When ordered GaSb₀.₅As₀.₅ (Pmm2, orthorhombic) (superlattice with a 3 + 3 repeat) is calculated with PBE, the volume is 26.9 Å³ per atom.

When a sheet of GeSSe is calculated with r2SCAN+D3(BJ) (remark: doubtful), the ionization energy is 6.31 eV.

We ran SevenNet-l3i5 (machine-learned potential) on ordered Mg₀.₅Hg₀.₅O (P3m1, trigonal) and found that its formation energy from the elements is -1.33 eV per atom.

When NbW₂CrAsP (Pm, monoclinic) (superlattice with a 2 + 2 repeat) is calculated with r2SCAN, the DOS within ~0.4 eV of E_F is 0.487 states/eV per atom.

When ordered MnCoSb₀.₅As₀.₅ (P4̄m2, tetragonal) (superlattice with a 2 + 2 repeat) is calculated with r2SCAN (remark: doubtful), the theoretical bandgap is 0.00 eV.

We ran PBE on Ge₂N₂O (Cmc2₁, orthorhombic) and found that its calculated density is 4.375 g/cm³, its nearest-neighbor distance averaged over all atoms is 1.816 Å, its lattice parameter a is 9.459 Å, its unit-cell parameter b is 5.850 Å, its c is 5.193 Å and its mean Ge–neighbor distance (4 nearest neighbors) is 1.841 Å. Experimentally, Ge2N2O (Cmc21) has a = 9.312, b = 5.755, c = 5.105 Å (time-of-flight neutron diffraction, on the paper's own axes).

When a two-dimensional crystal of moly disulfide (bilayer, 0° twist, S atop S) is calculated with PBE+D3(BJ), the lattice parameter a is 3.150 Å, the nearest-neighbor distance averaged over all atoms is 2.401 Å, the distance between the outermost atomic planes is 9.799 Å and the spacing d between monolayer centers in the bilayer is 6.661 Å.

When CdMg3Se4 (Cm) is calculated with r2SCAN, the m_h* (harmonic average over directions) is 0.743 m₀.

When ordered Sn₀.₅Ge₀.₅Te₀.₅Se₀.₅ (Cm, monoclinic) (superlattice with a 4 + 4 repeat) is calculated with PBE, the calculated density is 5.823 g/cm³, the nearest-neighbor distance averaged over all atoms is 2.827 Å, the lattice parameter a is 7.679 Å, the unit-cell parameter b is 4.251 Å, the c is 27.87 Å and the conventional-cell β is 93.86 degrees.

We ran PBEsol on ScNbRu2 (Fm-3m) and found that its calculated density is 9.073 g/cm³, its nearest-neighbor distance averaged over all atoms is 2.724 Å, its lattice parameter a is 6.290 Å and its mean Nb–neighbor distance (8 nearest neighbors) is 2.724 Å.

We ran vdW-DF on NbWTa2S3Te3Se2 (P3m1) (1 + 1 superlattice) and found that its DOS within ~0.4 eV of E_F is 0.607 states/eV per atom.

We ran HSEsol on a two-dimensional crystal of anhydrous magnesium chloride (2L, θ = 180°, Cl atop Cl) and found that its conduction band minimum below the vacuum level is 2.01 eV.

When Sc2TaNbO8 (Cmmm) (2 + 2 superlattice) is calculated with SevenNet-l3i5+D3(BJ) (machine-learned potential), the formation energy from the elements is -3.09 eV per atom.

We ran revPBE on TaInS₂ (P6̄m2, hexagonal) and found that its volume is 22.1 Å³ per atom.

When cubic perovskite barium metastannate is calculated with PBEsol, the volume is 14.1 Å³ per atom. In experiments on it, the volume is 13.87 Å³/atom (diffraction).

When AgPtCuAl (P4/mmm, tetragonal) (superlattice with a 1 + 1 repeat) is calculated with r2SCAN (remark: doubtful: it includes the strain energy of another functional's geometry), the formation energy from the elements is -0.38 eV per atom.

When Ga2O3 (Cmc21) is calculated with revPBE, the theoretical bandgap is 2.66 eV. As measured, Ga2O3 (phase not stated) has a band gap of 4.6 eV (probably optical gap).

We ran PBEsol on CoZnOTe (P3m1) and found that its lattice parameter a is 3.493 Å, its c is 6.467 Å, its calculated density is 6.511 g/cm³, its nearest-neighbor distance averaged over all atoms is 2.098 Å and its mean Te–neighbor distance (4 nearest neighbors) is 2.605 Å.

We ran LDA+SOC on a two-dimensional crystal of zirconium disulphide (2L, θ = 180°, S atop S) and found that its ionization energy is 6.48 eV.

We ran r2SCAN on CsLuSeS (P21/m) (2 + 2 superlattice) and found that its mean S–neighbor distance (3 nearest neighbors) is 2.731 Å and its mean Se–neighbor distance (3 nearest neighbors) is 2.838 Å.

We ran LDA on a two-dimensional crystal of GeBi₂Te₄ (remark: doubtful) and found that its ionization energy is 4.81 eV.

We ran r2SCAN on In₂GaAs₃ (I4̄m2, tetragonal) and found that its calculated density is 5.469 g/cm³, its nearest-neighbor distance averaged over all atoms is 2.561 Å, its lattice parameter a is 4.217 Å, its c is 17.90 Å and its mean As–neighbor distance (4 nearest neighbors) is 2.584 Å.

We ran PBE on rock-salt caesium bromide and found that its volume is 50.4 Å³ per atom.

When a two-dimensional crystal of Ge₂P₂Te (180°-twisted bilayer with P directly above non-interfacial P) is calculated with r2SCAN+D3(BJ), the DOS within ~0.2 eV of E_F is 0.366 states/eV per atom.

When NbMoSe₂S₂ (P6̄m2, hexagonal) (superlattice with a 2 + 2 repeat) is calculated with PBE+D3(BJ), the volume is 19.1 Å³ per atom.

When a two-dimensional crystal of WSSe (bilayer, parallel stacking, Se above a hollow site) is calculated with LDA (remark: doubtful), the conduction band minimum below the vacuum level is 4.67 eV.

When a two-dimensional crystal of gallium monoselenide (2L, θ = 180°, Se-over-hollow registry) is calculated with HSEsol, the conduction band minimum below the vacuum level is 3.73 eV.

We ran PET-OMAD-S (machine-learned potential) on ordered Mg₀.₅Cd₀.₅Se₀.₅S₀.₅ (Pc, monoclinic) (superlattice with a 2 + 2 repeat) and found that its B_0 is 53 GPa.

We ran PET-MAD-S 1.6 (machine-learned potential) on K₂PtSeS (Pmmn, orthorhombic) (superlattice with a 2 + 2 repeat) and found that its G_H is 20.31 GPa, its Young's modulus (Voigt–Reuss–Hill average) is 50.81 GPa, its Poisson's ratio from the Hill-averaged bulk and shear moduli is 0.251, its longitudinal sound speed in the polycrystalline material is 3.505 km/s, its polycrystalline transverse sound velocity is 2.021 km/s and its Debye temperature from elastic constants is 226.4 K.

When TiSnSe4 (P2221) (2 + 2 superlattice) is calculated with PBEsol, the mean Ti–neighbor distance (4 nearest neighbors) is 2.393 Å.

We ran TPSS on ordered Ta₀.₅Nb₀.₅MoAs₂ (P1̄, triclinic) (superlattice with a 2 + 2 repeat) and found that its DOS within ~0.4 eV of E_F is 0.553 states/eV per atom.

We ran LDA on a two-dimensional crystal of Bi₂SeTe₂ (remark: doubtful) and found that its ionization energy is 6.02 eV.